Calculated properties

| Crystal | Symmetry | System | measured | Theory | Remark | Result |
|---|---|---|---|---|---|---|
| CuAl2O4 spinel | - | - | formation enthalpy = -1824 kJ/mol (powder, DSC of the reaction with CO) | r2SCAN | - | formation energy -2.6 eV per atom |
| ordered Hf0.4Zr0.6S1.4Se0.6 | - | 2D form | - | optB86b-vdW | - | ionization potential 6.1 eV |
| BiAs2SbSe2Te4 | Pm | - | - | r²SCAN+D3(BJ) | - | hole mass (harmonic mean over directions) 0.202 m_e |
| Ti4Ta4W3 (110) surface | C2/m | 4.5 Å film | - | HSE06 | - | work function 4.4 eV |
| Zr3Zn3N | Fd-3m | V substituting for Zr, 1 in 12 | - | r2SCAN | - | lattice constant a 12.02 Å; mean distance from the doped site to its 2 nearest neighbours 2.051 Å; change in volume per atom -1.617 % |
| NbTi5Si6 | Immm | neutral Nb-on-Ti antisite (site 1 of 3), 24-atom cell | - | r2SCAN | - | density of states within about 0.4 eV of the Fermi level 0.535 states/eV per atom |
| Ti2VSi2Ge (100) surface | Cmmm | 10.6 Å film | - | vdW-DF2 | - | work function 4.3 eV |
| Mg3Y3Rh2Zn | P-62m | (10-10) surface, 12.8 Å film | - | PBEsol | - | work function 3.2 eV |
| TaW5 (100) surface | C2/m | 9.5 Å film | - | HSE12s | - | theoretical band gap 0.0 eV |
| ReNi4 | I4/m | - | - | r2SCAN | - | volume 11 Å³ per atom |
| Ag2GaBO4 | I-4 | - | - | PBEsol | doubtful | hole mass (harmonic mean over directions) 2.936 m_e |
| Ga3NP2 (100) surface | I-4m2 | 5.5 Å film | - | PBEsol | - | theoretical smallest direct gap 0.360 eV |
| YGa4 | Imma | - | - | PET-OMat-S (machine-learned potential) | - | volume 19 Å³ per atom |
| MoPt2SiGe2 | Pmc21 | - | - | PBEsol | - | formation energy -0.5 eV per atom |
| HfTaSe3Te | P3m1 | - | - | vdW-DF-cx | - | density of states within about 0.4 eV of the Fermi level 0.375 states/eV per atom |
| CoPd2PtSe6 | R-3 | - | - | PBEsol | - | bulk modulus 81 GPa |